## tetragonal BaPt4In6 [#121]
PET-OMat-S (machine-learned potential) results
cell volume per atom: 24 A^3/atom

## monoclinic Pt3Al4 [#12]
PET-OMat-S (machine-learned potential) results
remark: doubtful
cell volume per atom: 16 A^3/atom

## monoclinic Sc2Te5S [#8]
rev-vdW-DF2 results
cell volume per atom: 27 A^3/atom

## monoclinic AlB3PSbAs2 [#8]
PET-MAD-S 1.6 (machine-learned potential) results
cell volume per atom: 16 A^3/atom

## orthorhombic HfTi2Fe3Ir3Ga3 [#44]
r2SCAN results
cell volume per atom: 14 A^3/atom

## tetragonal Al2SiS [#122]
r2SCAN results
cell volume per atom: 22 A^3/atom

## monoclinic Y8CoCu3S4 [#8]
PBEsol results
cell volume per atom: 21 A^3/atom

## tetragonal LiCu2TaS4 [#111]
PBEsol results
cell volume per atom: 22 A^3/atom

## triclinic RaI3Br [#1]
r2SCAN results
cell volume per atom: 45 A^3/atom

## Cs2CaCdI6 [P-3m1]
HSE06 results
cell volume per atom: 46 A^3/atom

## tetragonal Mg4RhAg3 [#123]
r2SCAN results
cell volume per atom: 17 A^3/atom

## monoclinic Ba2In2Bi2P [#12]
PET-OMAD-S (machine-learned potential) results
cell volume per atom: 32 A^3/atom

## monoclinic CdSc2In [#12]
PET-MAD-S 1.6 (machine-learned potential) results
cell volume per atom: 22 A^3/atom

## monoclinic Y2Fe3RuAs2P2 [#5]
PBEsol results
cell volume per atom: 15 A^3/atom

## VRh2Ga [I4/mmm]
r2SCAN+D3(BJ)-ATM results
cell volume per atom: 13 A^3/atom

## triclinic Cu3Nb2O8 [#2]
PBEsol results
remark: not the ground state
cell volume per atom: 11 A^3/atom

## monoclinic CuZnP2O7 [#15]
MACE-MPA-0 (machine-learned potential) results
cell volume per atom: 11 A^3/atom

## cubic TaNb3B4 [#221]
HSE06 results
cell volume per atom: 12 A^3/atom

## Hf4InSn [P4/mcc]
SevenNet-0 (machine-learned potential) results
cell volume per atom: 23 A^3/atom

## cubic Zr4CuAu3In4 [#215]
r2SCAN results
cell volume per atom: 22 A^3/atom

## orthorhombic Pd6AgGa2 [#69]
MACE-MPA-0 (machine-learned potential) results
cell volume per atom: 15 A^3/atom

## tetragonal ZrRu2Si2 [#139]
r2SCAN+SOC results
cell volume per atom: 16 A^3/atom

## monoclinic HfZr3Ni6 [#8]
N12 results
cell volume per atom: 15 A^3/atom

## MoWPt2 [C2/m]
PBEsol results
cell volume per atom: 15 A^3/atom

## tetragonal HfZrMn2Rh2Ge2 [#115]
SevenNet-l3i5 (machine-learned potential) results
cell volume per atom: 15 A^3/atom

## monoclinic Ca3Ag6Sn4Si2 [#12]
HSE06 results
cell volume per atom: 23 A^3/atom

## monoclinic Zr2AlN [#12]
PBEsol results
cell volume per atom: 16 A^3/atom

## orthorhombic BaCu2Se2 [#62]
r2SCAN results
cell volume per atom: 22 A^3/atom
measured: volume 21.78 Å³/atom (diffraction)

## orthorhombic HfTaSi [#69]
PBEsol results
cell volume per atom: 17 A^3/atom

## MnTa2F12 [P-1]
r2SCAN+rVV10 results
cell volume per atom: 14 A^3/atom

## trigonal Al4N2PAs [#156]
SevenNet-l3i5 (machine-learned potential) results
cell volume per atom: 16 A^3/atom

## orthorhombic InGaAs2 [#65]
r2SCAN results
cell volume per atom: 27 A^3/atom